Simulation summary

* Cd2SnSiAs4 [I-4], (100) surface, 12.0 Å film: hybrid DFT (HSE06) computed E$_{gap}$ 1.27 eV
* LuScTl2Se4 [P2/m]: vdW-DF-C09 computed E$_{gap}$ 0.79 eV
* GaTi(001) surface [I4$_1$/amd], 9.6 Å thick: hybrid DFT (HSE06) computed E$_{gap}$ 0.00 eV
* CoTa$_2$(100) surface [I4/mcm], 12.1 Å thick: r2SCAN+rVV10 computed E$_{gap}$ 0.00 eV; vs lab value: bulk CoTa2 (C16, I4/mcm): band gap 0 eV (a metal, no gap)
* AuGaZn$_4$(110) surface [P4/mmm], 7.3 Å thick: DFT (PBEsol) computed E$_{gap}$ 0.00 eV
* ZnIn2S4 [P63mc]: r2SCAN+D3(BJ) computed E$_{gap}$ 0.58 eV; vs lab value: band gap 2.4 eV (hexagonal, powder, UV-vis diffuse reflectance)
* Ba$_2$O$_6$SnTi [Fm$\bar{3}$m]: DFT (LDA) computed E$_{gap}$ 2.85 eV
* BrClZr [P2$_1$/m], 2D form, 2-layer stack: HSE03 computed E$_{gap}$ 0.81 eV
* Ba$_3$Bi$_2$LiNa$_2$Sb [Amm2]: WC computed E$_{gap}$ 0.64 eV
* La3Rh2AgIn3 [P-62m], (10-10) surface, 19.6 Å film: hybrid DFT (HSE06) computed E$_{gap}$ 0.00 eV
* Al$_4$NiSc(110) surface [P2$_1$/m], 11.4 Å thick: AM05 computed E$_{gap}$ 0.00 eV
* CoMoP2 [P63/mmc]: HSE12 computed E$_{gap}$ 0.00 eV